First-principles data

Crystal & Space group & System & Theory & Computed bandgap [eV] & experiment \\
\hline
body-centered cubic Nb & - & +1.5% uniaxial strain along [001] & HSE03+SOC & 0.00 & unstrained Nb (Im-3m): band gap = 0 eV (a metal, no gap) \\
MgSnAsSb & R3m & - & hybrid DFT (HSE06) & 0.63 & - \\
zircon LuVO$_4$ & - & -1.2% uniaxial strain along [001] & DFT-LDA & 2.86 & unstrained LuVO4 (I41/amd): band gap = 3.79 eV (normal-incidence reflectance maximum) \\
CdTaN$_2$ & P4/mmm & - & DFT (r2SCAN) & 0.00 & - \\
α-SnS & - & +2% uniaxial strain along [001] & hybrid DFT (HSE06) & 1.41 & unstrained SnS (alpha-SnS, orthorhombic Pnma): band gap = 1.05 eV \\
B6P2AsSb3 & P3m1 & - & r²SCAN+D3(BJ) & 0.34 & - \\
scheelite ZrGeO$_4$ & - & - & DFT (r2SCAN) & 4.54 & - \\
YGa$_2$Si$_2$ & C2/m & - & hybrid DFT (HSE06) & 0.00 & - \\